Relaxed structures from a DFT study of Mo on Ta's site in SrBi2Ta2O9 (Cmc21)

They can include metastable forms and reference structures, such as a clean host or a free molecule. Learned potentials proposed many of the starting structures, and made any amorphous part.

A periodic cell (Bi36MoO162Sr18Ta35, atomic moments summing to 0.9 μB), relaxed in r2SCAN:
252
Lattice="12.5713 8.3291 0 12.5713 -8.3291 0 0 0 -16.6749" pbc="T T T"
Bi 5.069 1.556 -16.393
Bi 7.544 -1.208 -16.293
Bi 17.59 -1.201 -16.3
Bi 20.1 1.57 -16.315
Bi 7.54 4.346 -16.288
Bi 17.596 4.348 -16.299
O 10.45 -2.7 -15.523
O 14.695 -2.695 -15.517
O 2.093 0.025 -15.472
O 23.048 0.079 -15.513
O 14.69 2.841 -15.514
O 10.451 2.855 -15.523
O 10.876 -5.504 -15.397
O 14.284 -5.496 -15.4
O 10.874 0.052 -15.401
O 14.263 0.051 -15.403
O 10.881 5.606 -15.399
O 14.257 5.577 -15.41
O 6.301 -2.682 -15.104
O 18.834 -2.686 -15.091
O 6.266 0.104 -15.118
O 18.868 0.094 -15.107
O 6.266 2.864 -15.115
O 18.84 2.871 -15.108
O 12.609 -7.164 -14.083
O 12.568 -1.639 -14.086
O 8.621 -1.002 -14.118
O 16.52 -1.001 -14.111
O 3.818 1.712 -14.075
O 21.188 1.762 -14.099
O 12.568 3.911 -14.081
O 8.623 4.555 -14.117
O 16.518 4.555 -14.111
Ta 10.456 -6.92 -14.013
Mo 14.647 -6.935 -14.008
Sr 12.587 -4.165 -13.99
Ta 10.473 -1.378 -14.012
Ta 14.669 -1.377 -14.013
Sr 12.571 1.396 -13.99
Ta 10.475 4.179 -14.011
Ta 14.667 4.178 -14.013
Sr 12.585 6.959 -13.996
Bi 7.533 -4.331 -13.519
Bi 17.628 -4.28 -13.514
Bi 5.021 -1.567 -13.522
Bi 20.12 -1.543 -13.523
Bi 7.533 1.219 -13.53
Bi 17.598 1.214 -13.518
O 10.452 -2.859 -12.743
O 14.686 -2.84 -12.729
O 2.072 -0.062 -12.697
O 23.05 -0.076 -12.745
O 10.45 2.696 -12.743
O 14.687 2.695 -12.739
O 10.884 -5.612 -12.623
O 14.258 -5.6 -12.603
O 10.873 -0.058 -12.621
O 14.261 -0.05 -12.625
O 10.876 5.499 -12.623
O 14.264 5.494 -12.622
O 6.296 -2.867 -12.328
O 18.847 -2.862 -12.335
O 6.265 -0.088 -12.335
O 18.872 -0.09 -12.326
O 6.288 2.687 -12.342
O 18.837 2.688 -12.325
O 8.625 -4.557 -11.338
O 16.524 -4.54 -11.336
O 12.567 -3.922 -11.301
O 3.946 -1.769 -11.344
O 21.195 -1.77 -11.348
O 8.619 1.003 -11.338
O 16.519 0.998 -11.331
O 12.567 1.633 -11.303
O 12.565 7.174 -11.293
Sr 12.587 -6.957 -11.214
Ta 10.475 -4.178 -11.233
Ta 14.667 -4.197 -11.248
Ta 2.096 -1.39 -11.245
Sr 12.575 -1.403 -11.212
Ta 10.469 1.375 -11.234
Ta 14.668 1.375 -11.234
Sr 12.572 4.156 -11.21
Ta 10.476 6.93 -11.233
Bi 7.537 -1.202 -10.745
Bi 17.593 -1.2 -10.732
Bi 5.026 1.577 -10.739
Bi 20.113 1.573 -10.74
Bi 7.553 4.348 -10.726
Bi 17.596 4.346 -10.739
O 10.45 -2.701 -9.962
O 14.677 -2.709 -9.955
O 23.021 0.077 -9.961
O 14.686 2.848 -9.957
O 10.449 2.853 -9.962
O 2.114 0.054 -9.922
O 10.875 -5.503 -9.844
O 14.273 -5.503 -9.831
O 14.264 0.049 -9.846
O 10.872 0.052 -9.843
O 10.866 5.604 -9.843
O 14.266 5.598 -9.845
O 6.297 -2.677 -9.55
O 18.846 -2.675 -9.55
O 6.268 0.1 -9.549
O 18.869 0.1 -9.543
O 6.304 2.875 -9.548
O 18.841 2.876 -9.546
O 8.62 -1.002 -8.554
O 16.519 -1.001 -8.558
O 3.951 1.777 -8.55
O 21.195 1.779 -8.553
O 8.62 4.551 -8.559
O 16.521 4.551 -8.55
O 12.57 -7.185 -8.521
Ta 10.474 -6.926 -8.454
Ta 14.672 -6.927 -8.452
O 12.567 -1.633 -8.523
Ta 10.47 -1.376 -8.453
Ta 14.668 -1.384 -8.462
O 12.566 3.919 -8.525
Ta 10.473 4.177 -8.452
Ta 14.67 4.185 -8.459
Sr 12.576 -4.155 -8.434
Sr 12.573 1.396 -8.431
Sr 12.577 6.952 -8.436
Bi 7.542 -4.338 -7.963
Bi 17.599 -4.339 -7.96
Bi 5.025 -1.564 -7.964
Bi 20.111 -1.557 -7.959
Bi 7.541 1.21 -7.962
Bi 17.597 1.217 -7.959
O 10.452 -2.857 -7.183
O 14.687 -2.853 -7.177
O 2.114 -0.066 -7.158
O 23.024 -0.08 -7.182
O 10.449 2.696 -7.183
O 14.682 2.7 -7.182
O 10.874 -5.607 -7.062
O 14.265 -5.604 -7.057
O 10.871 -0.055 -7.062
O 14.268 -0.055 -7.067
O 10.872 5.497 -7.062
O 14.267 5.502 -7.064
O 6.299 -2.867 -6.769
O 18.841 -2.866 -6.767
O 6.27 -0.094 -6.768
O 18.869 -0.089 -6.766
O 6.3 2.684 -6.768
O 18.843 2.686 -6.768
O 8.622 -4.553 -5.772
O 16.522 -4.551 -5.771
O 3.948 -1.78 -5.772
O 21.194 -1.775 -5.773
O 8.621 0.999 -5.77
O 16.52 1.003 -5.772
Sr 12.574 -6.952 -5.651
Ta 10.472 -4.178 -5.673
Ta 14.671 -4.179 -5.673
O 12.57 -3.92 -5.743
Sr 12.574 -1.397 -5.653
Ta 10.47 1.375 -5.674
Ta 14.669 1.375 -5.677
O 12.568 1.631 -5.746
Sr 12.573 4.154 -5.651
Ta 10.472 6.93 -5.673
Ta 14.671 6.929 -5.672
O 12.569 7.183 -5.744
Bi 7.539 -1.215 -5.189
Bi 17.598 -1.206 -5.183
Bi 5.03 1.569 -5.183
Bi 20.114 1.569 -5.183
Bi 7.544 4.347 -5.186
Bi 17.597 4.34 -5.188
O 10.449 -2.698 -4.404
O 14.686 -2.703 -4.399
O 2.118 0.066 -4.385
O 23.024 0.077 -4.401
O 10.453 2.854 -4.404
O 14.685 2.851 -4.401
O 10.874 -5.501 -4.282
O 14.269 -5.505 -4.284
O 10.873 0.052 -4.283
O 14.268 0.05 -4.286
O 10.874 5.604 -4.284
O 14.264 5.6 -4.285
O 6.298 -2.685 -3.991
O 18.843 -2.681 -3.988
O 6.273 0.09 -3.99
O 18.872 0.094 -3.987
O 6.304 2.871 -3.99
O 18.841 2.87 -3.989
O 12.57 -7.19 -2.965
O 12.568 -1.634 -2.969
O 8.621 -0.997 -2.988
O 16.52 -1.003 -2.991
O 3.95 1.778 -2.983
O 21.195 1.779 -2.991
O 12.57 3.919 -2.964
O 8.622 4.552 -2.994
O 16.521 4.555 -2.993
Ta 10.473 -6.927 -2.892
Ta 14.671 -6.927 -2.889
Sr 12.574 -4.154 -2.872
Ta 10.473 -1.376 -2.894
Ta 14.67 -1.379 -2.89
Sr 12.574 1.398 -2.874
Ta 10.471 4.178 -2.895
Ta 14.67 4.181 -2.891
Sr 12.573 6.949 -2.87
Bi 7.54 -4.338 -2.409
Bi 17.597 -4.325 -2.419
Bi 5.021 -1.575 -2.408
Bi 20.113 -1.566 -2.4
Bi 7.557 1.202 -2.429
Bi 17.597 1.21 -2.409
O 10.456 -2.861 -1.626
O 14.682 -2.851 -1.62
O 2.116 -0.065 -1.603
O 23.019 -0.081 -1.622
O 10.454 2.694 -1.628
O 14.689 2.696 -1.623
O 10.881 -5.611 -1.5
O 14.26 -5.6 -1.51
O 10.876 -0.057 -1.504
O 14.263 -0.053 -1.507
O 10.87 5.498 -1.502
O 14.271 5.5 -1.506
O 6.301 -2.862 -1.211
O 18.843 -2.872 -1.208
O 6.26 -0.07 -1.209
O 18.871 -0.089 -1.209
O 6.301 2.679 -1.228
O 18.838 2.686 -1.213
O 8.625 -4.558 -0.217
O 16.522 -4.557 -0.24
O 12.571 -3.925 -0.18
O 3.949 -1.771 -0.212
O 21.194 -1.779 -0.198
O 8.623 1 -0.222
O 16.519 0.991 -0.215
O 12.57 1.633 -0.189
O 12.568 7.181 -0.193
Sr 12.587 -6.951 -0.087
Ta 10.473 -4.178 -0.116
Ta 14.673 -4.189 -0.106
Sr 12.574 -1.402 -0.094
Ta 10.471 1.376 -0.116
Ta 14.669 1.374 -0.116
Sr 12.572 4.154 -0.097
Ta 10.474 6.928 -0.113
Ta 14.67 6.935 -0.1

A periodic cell (Bi16MoO72Sr8Ta15, charge +1), relaxed in HSE06 with forces of up to 0.20 eV/Å left:
112
Lattice="0 0 -11.1166 0 11.1055 -5.5583 12.5713 -2.7764 0" pbc="T T T"
O 10.501 8.382 -15.504
O 1.691 8.366 -15.42
O 6.266 8.476 -15.113
O 8.658 4.531 -14.136
O 0.013 6.694 -14.098
O 3.921 7.321 -14.124
Ta 10.499 4.174 -14.015
Ta 2.08 6.963 -13.994
Sr 12.558 6.958 -14.015
Bi 5.024 3.993 -13.474
Bi 7.534 6.758 -13.459
Bi 5.029 9.532 -13.465
O 10.497 2.707 -12.735
O 2.095 5.49 -12.723
O 10.503 8.266 -12.739
O 1.683 2.731 -12.646
O 10.894 5.504 -12.646
O 1.685 8.302 -12.647
O 6.256 2.625 -12.353
O 6.312 5.41 -12.335
O 6.257 8.191 -12.336
O 8.652 1.01 -11.353
O 3.921 3.769 -11.368
O 3.907 9.353 -11.37
O 0.011 4.384 -11.296
O 8.658 6.558 -11.344
O 0.022 9.969 -11.334
Sr 0.006 1.378 -11.212
Ta 10.486 1.374 -11.236
Ta 2.085 4.142 -11.221
Sr 12.569 4.133 -11.221
Ta 10.491 6.928 -11.238
Ta 2.066 9.684 -11.199
Bi 5.072 1.581 -10.785
Bi 7.527 -1.192 -10.694
Bi 7.539 4.36 -10.673
Bi 5.03 7.135 -10.682
O 10.49 2.83 -9.952
O 10.488 8.382 -9.954
O 10.881 0.027 -9.865
O 2.07 0.071 -9.922
O 2.102 5.6 -9.945
O 10.908 5.592 -9.873
O 1.697 8.369 -9.863
O 1.706 2.782 -9.847
O 6.308 0.158 -9.576
O 6.231 2.913 -9.57
O 6.258 8.475 -9.559
O 6.303 5.694 -9.545
O 8.644 -1.026 -8.557
O 3.768 1.698 -8.567
O 8.659 4.552 -8.577
O 3.92 7.326 -8.563
Ta 10.465 -1.371 -8.461
O 0.047 1.156 -8.544
Sr 0.002 4.17 -8.459
Ta 10.495 4.179 -8.458
O 0.015 6.702 -8.534
Mo 2.047 1.379 -8.42
Ta 2.083 6.939 -8.434
Sr 12.565 6.954 -8.425
Bi 7.519 1.217 -7.916
Bi 5.054 4.04 -7.895
Bi 7.548 6.775 -7.903
Bi 5.019 9.523 -7.905
O 2.095 -0.022 -7.234
O 10.494 2.714 -7.18
O 2.108 5.457 -7.19
O 10.478 8.263 -7.178
O 10.896 -0.05 -7.093
O 1.706 2.664 -7.134
O 10.89 5.509 -7.085
O 1.699 8.275 -7.069
O 6.306 -0.134 -6.787
O 6.235 2.633 -6.804
O 6.31 5.421 -6.789
O 6.267 8.205 -6.777
O 8.656 1.016 -5.796
O 3.909 3.769 -5.814
O 0.029 4.384 -5.786
O 8.651 6.565 -5.79
O 3.919 9.347 -5.779
O 0.007 9.956 -5.758
Sr 12.551 -1.402 -5.654
Ta 10.488 1.374 -5.685
Sr 12.563 4.154 -5.661
Ta 10.489 6.931 -5.678
Ta 2.079 9.715 -5.662
Ta 2.08 4.176 -5.649
Bi 7.533 -1.192 -5.136
Bi 5.022 1.589 -5.122
Bi 7.552 4.362 -5.105
Bi 5.026 7.151 -5.11
O 2.099 0.07 -4.42
O 10.507 2.825 -4.398
O 2.116 5.605 -4.393
O 10.891 0.037 -4.314
O 1.685 2.805 -4.325
O 10.888 5.585 -4.312
O 6.311 0.145 -4.001
O 6.261 2.924 -4.001
O 6.31 5.699 -3.998
O 8.652 -1.002 -3.01
O 0.004 1.143 -2.98
O 3.918 1.779 -3.01
Ta 10.491 -1.375 -2.897
Ta 2.08 1.403 -2.891
Sr 12.565 1.396 -2.875
Bi 7.554 1.187 -2.376
O 2.1 -0.07 -1.623
O 10.889 -0.047 -1.526
O 6.297 -0.114 -1.217

A periodic cell (Bi16MoO72Sr8Ta15, net moment 1 μB), relaxed in HSE06:
112
Lattice="0 0 -11.1166 0 11.1055 -5.5583 12.5713 -2.7764 0" pbc="T T T"
O 10.507 8.386 -15.513
O 1.675 8.332 -15.443
O 6.259 8.484 -15.118
O 12.568 3.908 -14.094
O 8.661 4.554 -14.142
O 3.924 7.321 -14.141
Ta 10.509 4.176 -14.018
Ta 2.081 6.937 -14.026
Sr 0.023 9.736 -14.014
Bi 5.026 3.992 -13.47
Bi 7.547 6.756 -13.454
Bi 5.024 9.527 -13.461
O 1.68 2.741 -12.652
O 10.476 2.702 -12.748
O 2.096 5.499 -12.721
O 1.685 8.285 -12.657
O 10.503 8.261 -12.748
O 10.893 5.503 -12.647
O 6.26 2.623 -12.353
O 6.321 5.406 -12.341
O 6.256 8.186 -12.343
O 8.662 0.993 -11.358
O 3.93 3.773 -11.376
O 8.658 6.551 -11.35
O 3.924 9.326 -11.357
O 0.004 4.407 -11.31
O 12.57 7.173 -11.305
Ta 2.08 9.713 -11.258
Sr 0.03 1.375 -11.221
Ta 10.5 1.376 -11.241
Ta 2.086 4.137 -11.229
Sr 0.019 6.926 -11.229
Ta 10.502 6.929 -11.237
Bi 5.083 1.585 -10.782
Bi 7.537 -1.193 -10.693
Bi 7.553 4.372 -10.668
Bi 5.023 7.148 -10.68
O 10.473 2.834 -9.964
O 10.473 8.386 -9.96
O 2.07 -0.008 -9.902
O 10.896 0.032 -9.868
O 1.7 2.817 -9.874
O 2.11 5.605 -9.942
O 10.893 5.588 -9.872
O 1.686 8.358 -9.877
O 6.319 0.161 -9.577
O 6.238 2.917 -9.569
O 6.263 8.477 -9.562
O 6.311 5.696 -9.545
O 8.655 -1.021 -8.569
O 8.657 4.553 -8.575
O 3.931 7.335 -8.563
Ta 10.484 -1.371 -8.463
O 0.044 1.164 -8.538
Mo 2.061 1.39 -8.459
O 3.781 1.708 -8.55
Sr 0.025 4.161 -8.45
Ta 10.5 4.172 -8.46
O 0.002 6.689 -8.539
Ta 2.084 6.961 -8.465
Sr 0.017 9.727 -8.455
Bi 7.536 1.21 -7.911
Bi 5.066 4.039 -7.894
Bi 7.56 6.77 -7.903
Bi 5.019 9.513 -7.905
O 10.474 2.702 -7.19
O 2.099 5.513 -7.16
O 10.471 8.257 -7.188
O 10.899 -0.053 -7.092
O 2.058 -0.046 -7.128
O 1.676 2.744 -7.073
O 10.893 5.501 -7.089
O 1.686 8.299 -7.099
O 6.313 -0.141 -6.791
O 6.241 2.626 -6.806
O 6.325 5.418 -6.793
O 6.275 8.202 -6.782
O 8.657 0.994 -5.798
O 12.569 1.63 -5.757
O 3.934 3.791 -5.799
O 8.66 6.556 -5.793
O 3.925 9.327 -5.792
O 0.001 9.957 -5.769
Sr 0.022 1.37 -5.68
Ta 10.499 1.375 -5.682
Ta 2.084 4.129 -5.703
Sr 0.018 6.92 -5.68
Ta 10.507 6.928 -5.683
Ta 2.083 9.71 -5.665
Bi 7.549 -1.184 -5.133
Bi 5.032 1.6 -5.117
Bi 7.574 4.373 -5.094
Bi 5.021 7.148 -5.112
O 2.099 0.028 -4.353
O 10.473 2.833 -4.406
O 2.089 5.58 -4.378
O 10.894 0.035 -4.314
O 1.693 2.8 -4.311
O 10.9 5.588 -4.315
O 6.323 0.15 -4.006
O 6.274 2.927 -3.999
O 6.321 5.707 -4.002
O 8.659 -0.989 -3.009
O 0.002 1.139 -2.978
O 3.928 1.781 -3.004
Ta 10.504 -1.376 -2.9
Ta 2.088 1.397 -2.901
Sr 0.019 4.169 -2.896
Bi 7.566 1.18 -2.367
O 2.102 -0.037 -1.581
O 10.902 -0.051 -1.527
O 6.301 -0.116 -1.215

A periodic cell (Bi16MoO72Sr8Ta15, charge -1), relaxed in HSE06 with forces of up to 0.19 eV/Å left:
112
Lattice="0 0 -11.1166 0 11.1055 -5.5583 12.5713 -2.7764 0" pbc="T T T"
O 1.664 8.329 -15.451
O 10.487 8.403 -15.531
O 6.256 8.49 -15.115
O 12.545 3.92 -14.09
O 8.655 4.577 -14.142
O 3.918 7.331 -14.138
Ta 10.506 4.185 -14.014
Ta 2.08 6.939 -14.036
Sr 0.038 9.744 -14.016
Bi 5.027 9.539 -13.454
Bi 5.026 3.991 -13.444
Bi 7.552 6.762 -13.447
O 10.452 2.702 -12.76
O 10.48 8.257 -12.758
O 1.672 2.755 -12.66
O 2.079 5.524 -12.71
O 1.669 8.293 -12.658
O 10.885 5.508 -12.642
O 6.25 2.634 -12.33
O 6.317 5.419 -12.34
O 6.258 8.196 -12.341
O 8.664 0.987 -11.355
O 3.922 3.796 -11.369
O 8.652 6.554 -11.352
O 3.924 9.335 -11.354
O 12.56 1.653 -11.321
O 12.55 7.183 -11.295
Ta 2.082 9.73 -11.283
Sr 0.046 1.378 -11.215
Ta 10.504 1.385 -11.241
Ta 2.076 4.145 -11.231
Sr 0.023 6.94 -11.229
Ta 10.501 6.942 -11.233
Bi 7.553 -1.182 -10.672
Bi 5.043 1.585 -10.709
Bi 7.553 4.374 -10.662
Bi 5.026 7.155 -10.678
O 10.456 2.848 -9.977
O 10.452 8.406 -9.971
O 2.096 -0.034 -9.916
O 10.903 0.051 -9.866
O 1.684 2.836 -9.893
O 2.096 5.608 -9.928
O 10.88 5.6 -9.867
O 1.672 8.357 -9.878
O 6.321 0.162 -9.562
O 6.251 2.923 -9.552
O 6.307 5.699 -9.552
O 6.265 8.483 -9.561
O 8.665 -0.997 -8.584
O 8.652 4.554 -8.58
O 3.928 7.342 -8.566
Ta 10.51 -1.366 -8.458
O 0.005 1.167 -8.531
Mo 2.083 1.409 -8.48
O 3.861 1.774 -8.545
O 12.554 3.91 -8.54
Ta 10.501 4.175 -8.458
Ta 2.083 6.981 -8.476
Sr 0.023 9.736 -8.462
Sr 0.039 4.169 -8.442
Bi 7.553 1.211 -7.893
Bi 5.041 4.001 -7.894
Bi 7.555 6.757 -7.89
Bi 5.022 9.522 -7.893
O 10.454 2.697 -7.201
O 10.458 8.254 -7.203
O 2.048 -0.049 -7.112
O 10.892 -0.046 -7.082
O 1.677 2.811 -7.054
O 10.885 5.499 -7.087
O 2.09 5.556 -7.131
O 1.665 8.313 -7.115
O 6.318 -0.137 -6.785
O 6.257 2.633 -6.786
O 6.319 5.414 -6.787
O 6.271 8.196 -6.782
O 8.653 0.993 -5.793
O 3.944 3.814 -5.765
O 8.658 6.558 -5.798
O 12.558 7.189 -5.771
O 3.927 9.322 -5.809
Sr 0.048 1.384 -5.696
Ta 10.501 1.389 -5.674
O 12.543 1.655 -5.736
Ta 2.091 4.132 -5.72
Sr 0.026 6.929 -5.683
Ta 10.509 6.939 -5.682
Ta 2.087 9.72 -5.668
Bi 7.556 -1.173 -5.117
Bi 5.036 1.609 -5.113
Bi 7.569 4.379 -5.09
Bi 5.025 7.146 -5.113
O 10.439 2.856 -4.413
O 2.063 5.587 -4.353
O 2.088 0.026 -4.341
O 10.89 0.048 -4.308
O 1.688 2.809 -4.306
O 10.893 5.604 -4.312
O 6.322 0.159 -4.003
O 6.275 2.932 -3.992
O 6.322 5.716 -3.998
O 12.559 -1.634 -2.983
O 8.66 -0.968 -3.005
O 3.923 1.776 -3.003
Ta 10.508 -1.368 -2.898
Ta 2.085 1.404 -2.911
Sr 0.029 4.183 -2.904
Bi 7.553 1.191 -2.341
O 2.087 -0.021 -1.577
O 10.906 -0.052 -1.521
O 6.3 -0.121 -1.209

A periodic cell (Bi16MoO72Sr8Ta15, charge +1), relaxed in DD-RSH-CAM with forces of up to 0.21 eV/Å left:
112
Lattice="0 0 -11.1166 0 11.1055 -5.5583 12.5713 -2.7764 0" pbc="T T T"
O 10.533 8.357 -15.494
O 1.685 8.352 -15.442
O 6.229 8.518 -15.115
O 8.686 4.518 -14.158
O 0.014 6.708 -14.111
O 3.895 7.312 -14.144
Ta 10.521 4.175 -14.022
Ta 2.06 6.965 -13.994
Sr 12.559 6.967 -14.031
Bi 5.022 3.994 -13.421
Bi 7.535 6.756 -13.398
Bi 5.025 9.525 -13.404
O 1.679 2.744 -12.673
O 10.537 2.731 -12.724
O 2.06 5.514 -12.711
O 10.901 5.517 -12.669
O 1.679 8.312 -12.664
O 10.536 8.287 -12.726
O 6.218 2.583 -12.362
O 6.348 5.37 -12.338
O 6.222 8.151 -12.338
O 8.682 1.018 -11.382
O 3.899 3.776 -11.395
O 8.684 6.571 -11.361
O 3.878 9.371 -11.391
O 0.011 4.372 -11.311
O 0.021 9.957 -11.346
Sr 0.014 1.373 -11.219
Ta 10.507 1.372 -11.244
Ta 2.066 4.138 -11.223
Sr 12.567 4.125 -11.235
Ta 10.511 6.928 -11.244
Ta 2.043 9.676 -11.195
Bi 5.088 1.593 -10.751
Bi 7.536 -1.184 -10.64
Bi 7.544 4.37 -10.616
Bi 5.028 7.142 -10.62
O 2.019 0.046 -9.921
O 10.884 0.015 -9.89
O 1.7 2.776 -9.878
O 10.528 2.806 -9.941
O 2.071 5.579 -9.932
O 10.914 5.578 -9.897
O 1.69 8.354 -9.885
O 10.524 8.362 -9.943
O 6.356 0.199 -9.584
O 6.201 2.958 -9.58
O 6.223 8.516 -9.562
O 6.341 5.739 -9.55
O 8.67 -1.041 -8.58
O 0.033 1.169 -8.563
O 3.731 1.675 -8.583
O 8.687 4.54 -8.595
O 3.893 7.318 -8.583
Ta 10.487 -1.373 -8.469
Sr 0.005 4.163 -8.476
Ta 10.515 4.176 -8.465
O 0.017 6.713 -8.547
Mo 2.028 1.375 -8.415
Ta 2.064 6.933 -8.435
Sr 12.563 6.957 -8.437
Bi 7.523 1.208 -7.866
Bi 5.053 4.029 -7.837
Bi 7.548 6.77 -7.841
Bi 5.015 9.513 -7.846
O 2.052 -0.002 -7.229
O 1.693 2.676 -7.163
O 10.532 2.737 -7.167
O 2.075 5.485 -7.17
O 10.513 8.286 -7.168
O 10.896 -0.036 -7.116
O 10.894 5.521 -7.11
O 1.692 8.288 -7.095
O 6.344 -0.176 -6.791
O 6.198 2.589 -6.811
O 6.34 5.385 -6.788
O 6.232 8.166 -6.777
O 8.681 1.029 -5.814
O 3.882 3.779 -5.836
O 0.03 4.369 -5.799
O 8.675 6.575 -5.811
O 3.891 9.355 -5.804
O 0.002 9.936 -5.776
Sr 12.55 -1.404 -5.673
Ta 10.507 1.373 -5.693
Sr 12.563 4.153 -5.678
Ta 10.509 6.93 -5.686
Ta 2.057 9.715 -5.666
Ta 2.058 4.181 -5.646
Bi 7.533 -1.188 -5.079
Bi 5.019 1.6 -5.062
Bi 5.02 7.157 -5.054
Bi 7.557 4.373 -5.041
O 2.062 0.045 -4.406
O 1.682 2.792 -4.35
O 10.545 2.803 -4.388
O 2.081 5.579 -4.377
O 10.898 0.025 -4.337
O 10.893 5.573 -4.335
O 6.348 0.187 -4.005
O 6.228 2.968 -4.004
O 6.345 5.744 -3.995
O 8.679 -1.002 -3.028
O 0.004 1.158 -2.994
O 3.89 1.771 -3.031
Ta 10.513 -1.374 -2.903
Ta 2.058 1.402 -2.896
Sr 12.567 1.4 -2.888
Bi 7.561 1.171 -2.325
O 2.064 -0.047 -1.613
O 10.899 -0.033 -1.553
O 6.326 -0.15 -1.22

A periodic cell (Bi16MoO72Sr8Ta15, net moment 1 μB), relaxed in DD-RSH-CAM:
112
Lattice="0 0 -11.1166 0 11.1055 -5.5583 12.5713 -2.7764 0" pbc="T T T"
O 1.67 8.321 -15.465
O 10.541 8.363 -15.501
O 6.222 8.529 -15.125
O 8.687 4.546 -14.156
O 3.899 7.312 -14.158
O 12.569 3.922 -14.104
Ta 10.528 4.176 -14.023
Ta 2.062 6.936 -14.033
Sr 0.024 9.741 -14.027
Bi 5.023 3.982 -13.416
Bi 7.549 6.746 -13.401
Bi 5.022 9.515 -13.407
O 10.511 2.727 -12.732
O 1.674 2.753 -12.675
O 2.064 5.52 -12.713
O 10.9 5.516 -12.67
O 1.679 8.297 -12.679
O 10.537 8.286 -12.734
O 6.218 2.576 -12.354
O 6.356 5.363 -12.348
O 6.221 8.142 -12.347
O 8.69 0.997 -11.379
O 3.904 3.779 -11.392
O 8.683 6.559 -11.369
O 3.898 9.335 -11.375
O 0.005 4.396 -11.322
O 12.569 7.159 -11.312
Ta 2.061 9.714 -11.264
Sr 0.03 1.369 -11.235
Ta 10.521 1.376 -11.247
Ta 2.066 4.137 -11.235
Sr 0.019 6.923 -11.243
Ta 10.521 6.929 -11.243
Bi 5.086 1.603 -10.732
Bi 7.54 -1.181 -10.64
Bi 7.556 4.389 -10.615
Bi 5.021 7.159 -10.626
O 2.034 -0.027 -9.9
O 10.905 0.019 -9.892
O 1.686 2.809 -9.899
O 10.507 2.809 -9.95
O 2.077 5.584 -9.932
O 10.898 5.575 -9.894
O 1.68 8.345 -9.899
O 10.505 8.363 -9.946
O 6.362 0.211 -9.586
O 6.205 2.964 -9.576
O 6.347 5.743 -9.552
O 6.227 8.523 -9.568
O 8.685 -1.028 -8.594
O 3.74 1.698 -8.576
O 8.683 4.545 -8.592
O 3.904 7.329 -8.581
Ta 10.507 -1.371 -8.471
O 0.044 1.179 -8.549
Mo 2.04 1.388 -8.464
Sr 0.025 4.164 -8.464
Ta 10.519 4.171 -8.466
O 0.002 6.702 -8.549
Ta 2.065 6.96 -8.471
Sr 0.016 9.73 -8.469
Bi 7.544 1.196 -7.854
Bi 5.062 4.024 -7.838
Bi 7.562 6.757 -7.849
Bi 5.015 9.502 -7.849
O 10.508 2.728 -7.174
O 2.066 5.53 -7.152
O 10.505 8.282 -7.173
O 2.02 -0.031 -7.121
O 10.904 -0.039 -7.116
O 1.665 2.754 -7.092
O 10.9 5.514 -7.112
O 1.679 8.309 -7.121
O 6.353 -0.186 -6.797
O 6.202 2.58 -6.812
O 6.359 5.376 -6.797
O 6.243 8.158 -6.789
O 8.683 1.001 -5.816
O 12.569 1.618 -5.765
O 3.91 3.799 -5.819
O 8.686 6.562 -5.813
O 3.897 9.331 -5.811
O 0.001 9.942 -5.781
Sr 0.021 1.367 -5.697
Ta 10.518 1.375 -5.687
Ta 2.064 4.129 -5.709
Sr 0.018 6.916 -5.693
Ta 10.526 6.927 -5.689
Ta 2.064 9.71 -5.671
Bi 7.553 -1.175 -5.078
Bi 5.03 1.611 -5.059
Bi 5.021 7.157 -5.061
Bi 7.576 4.385 -5.038
O 10.506 2.81 -4.391
O 2.057 5.561 -4.368
O 2.066 0.01 -4.347
O 10.901 0.023 -4.336
O 1.687 2.788 -4.334
O 10.906 5.575 -4.337
O 6.361 0.195 -4.011
O 6.24 2.97 -4.001
O 6.355 5.75 -4.004
O 8.685 -0.992 -3.027
O 0.002 1.152 -2.988
O 3.901 1.774 -3.023
Ta 10.523 -1.376 -2.906
Ta 2.069 1.395 -2.907
Sr 0.019 4.173 -2.911
Bi 7.568 1.163 -2.309
O 2.069 -0.02 -1.576
O 10.909 -0.037 -1.552
O 6.333 -0.161 -1.217
